Computed values

| compound | space group | case | method | remark | result | measured |
|---|---|---|---|---|---|---|
| Ca$_{3}$Sc$_{3}$Sn$_{2}$TaO$_{14}$ | P321 | - | HSE06 | - | lattice constant a 8.394 Å; lattice constant c 5.301 Å; density 4.607 g/cm³; mean distance to the nearest neighbour 2.019 Å; shortest distance from O to its first shell of neighbours 1.924 Å; longest distance from O to its first shell of neighbours 2.038 Å | - |
| LiVS$_{2}$ | C2/m | - | PBEsol | - | magnetic moment 0.0 μB per atom | - |
| ordered Ga$_{0.25}$Al$_{0.75}$Sb$_{0.25}$P$_{0.25}$As$_{0.5}$ | Imm2 | Imm2 ordering, 100% unlike pairs | PET-MAD-S 1.6+D3(BJ) (machine-learned potential) | - | formation energy -0.5 eV per atom | - |
| BaMn2Ge2 | I4/mmm | - | MVS | - | density of states within about 0.2 eV of the Fermi level 0.563 states/eV per atom; spin polarisation near the Fermi level -10.75 %; largest spin moment on one atom 3.563 μB | ordered moment = 3.6 μB (for Mn, 2 K, neutron diffraction) |
| K$_{2}$LiGaF$_{6}$ | Fm$\bar{3}$m | - | PBEsol+D3(BJ) | doubtful | hole mass (harmonic mean over directions) 2.760 m_e | - |
| NbMn$_{2}$Ga | Fm$\bar{3}$m | ferromagnetic (110) planes stacked antiferromagnetically | PBEsol | - | volume 13 Å³ per atom | - |
| C$_{26}$H$_{26}$Br$_{2}$N$_{2}$Te$_{3}$ | P$\bar{1}$ | - | HISS+SOC | - | calculated smallest direct gap 1.450 eV | - |
| Mg$_{2}$Sc$_{2}$Au | I4/mmm | - | LDA | - | lowest optical phonon at the zone centre (negative if imaginary) 73.41 cm⁻¹ | - |
| Ti$_{3}$Pd$_{5}$ | P4/mmm | under 15 GPa pressure | r²SCAN | - | volume 14 Å³ per atom | - |
| CrMoAs$_{2}$ | Pmc2$_{1}$ | under 12 GPa pressure | HSE06 | - | density of states within about 0.2 eV of the Fermi level 0.370 states/eV per atom | - |
| K$_{2}$MnBr$_{4}$ | I4/mmm | same cell size and shape as Rb$_{2}$MnBr$_{4}$ | PBEsol+DMFT | - | largest lasting moment of a d shell in the paramagnet 4.865 μB; largest instantaneous moment of a d shell 4.878 μB | - |
| Sb$_{4}$Ta$_{2}$O$_{11}$ | P$\bar{1}$ | biaxially strained by +3% in the (001) plane | PBEsol | - | calculated band gap 2.6 eV | - |
| C$_{12}$H$_{16}$Cl$_{4}$N$_{2}$O$_{6}$Pt | P$\bar{1}$ | under 8 GPa pressure | HISS | - | electron effective mass 1.23 electron masses | - |
| YHf$_{4}$Fe$_{5}$ | P4/mmm | - | PET-OMat-S (machine-learned potential) | - | formation energy -0.2 eV per atom | - |
| YPd | Cmcm | - | mBEEF | - | volume 23 Å³ per atom | - |
| ordered HgSe$_{0.125}$Te$_{0.875}$ | Pmm2 | biaxially strained by +2.4% in the (001) plane | r²SCAN | - | volume 35 Å³ per atom | - |
| PdInSb$_{4}$ | P4/mmm | - | r²SCAN | - | density of states within about 0.2 eV of the Fermi level 0.442 states/eV per atom | - |
| ordered GaSi$_{0.5}$Ge$_{0.5}$O$_{3}$ | P31m | under 3 GPa pressure | r²SCAN | - | hole mass (harmonic mean over directions) 1.003 m_e | - |
| ordered Y$_{3}$Ru$_{2}$Zn$_{0.5}$Cd$_{0.5}$ | P4/mmm | [001] axis strained uniaxially by -2.25% | r²SCAN | - | density of states within about 0.4 eV of the Fermi level 0.602 states/eV per atom; uniaxial stress, positive in tension -1.769 GPa | - |
| ordered InGaSn$_{0.5}$Ge$_{0.5}$Se$_{3}$ | Amm2 | biaxially strained by +1.5% in the (001) plane | r²SCAN | - | longest distance from In to its first shell of neighbours 3.029 Å; strain normal to the (001) plane -2.025 % | - |
| Ta$_{5}$W$_{4}$Al | P4/mmm | - | PBEsol | - | density of states within about 0.2 eV of the Fermi level 0.506 states/eV per atom; shear modulus (Hill average) 89.47 GPa; Young's modulus (Hill average) 238.5 GPa; elastic constant C11 362.6 GPa; elastic constant C12 195.5 GPa; elastic constant C13 164.3 GPa | - |
| Cu$_{3}$NbS$_{4}$ | I$\bar{4}$2m | same cell size and shape as Cu$_{3}$NbSe$_{4}$ | PBEsol | - | bulk modulus 36 GPa | - |
| monoclinic ReW$_{2}$TaS$_{8}$ | Cm | +1% [001] uniaxial strain | rev-vdW-DF2 | - | volume 18 Å³ per atom | - |
| V7Cu | Im-3m | - | PET-OMAD-S (machine-learned potential) | - | shear modulus (Hill average) 40.40 GPa; Young's modulus (Hill average) 112.3 GPa; elastic constant C11 227.1 GPa; elastic constant C12 141.5 GPa; elastic constant C44 38.87 GPa; Poisson's ratio (Hill average) 0.390 | - |
| Zr$_{4}$Ti$_{2}$VBi | Amm2 | - | MACE-MPA-0 (machine-learned potential) | without LO-TO splitting | highest zone-center phonon 187 cm⁻¹ | - |
| Co3Pt2 | P-3m1 | +0.75% biaxial strain in the (0001) plane | MACE-MPA-0 (machine-learned potential) | - | volume 13 Å³ per atom | - |
| PtGe | P63/mmc | - | LDA | - | elastic constant C13 130.3 GPa; elastic constant C33 351.6 GPa; elastic constant C44 62.63 GPa; Poisson's ratio (Hill average) 0.401; longitudinal speed of sound in a polycrystal 4.132 km/s; transverse speed of sound in a polycrystal 1.683 km/s | - |
| InNbP$_{2}$O$_{8}$ | C2/m | - | r²SCAN | - | median energy of the optical transitions 6.570 eV | - |
| RbIrS2 | P-3m1 | - | evGW0@PBEsol | - | calculated band gap 2.1 eV | - |
| CsNa$_{2}$VO$_{4}$ | I$\bar{4}$2m | - | PBEsol | - | volume 17 Å³ per atom | - |
| Hf8NiCo3 | P4/mmm | - | PET-OMat-S (machine-learned potential) | - | lowest optical phonon at the zone centre (negative if imaginary) 28.42 cm⁻¹ | - |
| CdSnZn$_{2}$Te$_{4}$ | Aem2 | - | PBEsol | doubtful: the gap is so narrow that the bands may be inverted | electron effective mass 0.23 electron masses | - |